DFT results

PBEsol run on CaPb₂Se₃ in No. 139 finished: computed Eg^dir = 0.849 eV
v2-sregTM run on CrMoC₂ in No. 187 finished: average DOS within approximately ±0.2 eV of the Fermi level = 0.268 states/eV per atom, mean Fermi velocity ⟨vF⟩ = 4.153 10⁵ m/s
r2SCAN+rVV10 run on Ta4ReTe10 in Cm, +2% biaxial strain in the (001) plane finished: maximum distance from Re to its first-shell neighbors = 2.737 Å, out-of-plane strain ε⊥ for the (001) orientation = -1.115 %
r2SCAN+rVV10 run on MoO₃ in No. 63, +0.8% isotropic strain within the (100) plane finished: computed band gap Eg = 0.32 eV; vs observed: unstrained MoO3 (Pnma): band gap = 2.8 eV (powder, diffuse reflectance)
HSE06 run on Y₂AuPd₃ in No. 99, uniaxial strain ∥ [100]: +1% finished: computed band gap Eg = 0.00 eV
HSE06+D3(BJ) run on C₆H₉N₃S₂ in No. 4, -2.4% isotropic strain within the (001) plane finished: computed band gap Eg = 2.82 eV
r2SCAN run on TaTiNb₄Ge₄ in No. 83, +2.25% isotropic strain within the (110) plane finished: average DOS within approximately ±0.2 eV of the Fermi level = 0.508 states/eV per atom, energy relative to the unstrained structure = 16.47 meV/atom, mean in-plane stress σ∥ (positive = tensile) = 7.008 GPa
HSE03 run on LiAg₂ in No. 227 finished: average DOS within approximately ±0.2 eV of the Fermi level = 0.287 states/eV per atom
PBEsol+DMFT run on Co₅Al in No. 123 finished: max. long-lived d moment (PM state) = 1.186 μ_B, highest instantaneous on-site magnetic moment of the d electrons = 1.721 μ_B, quasiparticle mass renormalisation = 3.223
SOGGA11 run on YFeC₂ in No. 38 finished: heat of formation = -0.50 eV atom⁻¹
r2SCAN run on In₃Ga₃NP₄As in No. 1, -0.75% isotropic strain within the (010) plane finished: atomic volume = 21.2 Å3/atom
r2SCAN run on ZnInGeAs3 in Cm finished: heat of formation = -0.26 eV atom⁻¹
PET-OMat-S (machine-learned potential) run on Y4PdPtN4 in Cmmm finished: atomic volume = 15.2 Å3/atom
SG4 run on Ba₇Sb₃N₂ in No. 139 finished: atomic volume = 33.8 Å3/atom
PET-OMAD-S+D3(BJ) (machine-learned potential) run on SnPtS4 in P3m1, -2% biaxial strain in the (0001) plane (remark: doubtful: it relaxed to a cell whose proportions differ from the given one's by over 8%) finished: atomic volume = 18.5 Å3/atom
r2SCAN run on RhPbS in No. 14 finished: heat of formation = -0.48 eV atom⁻¹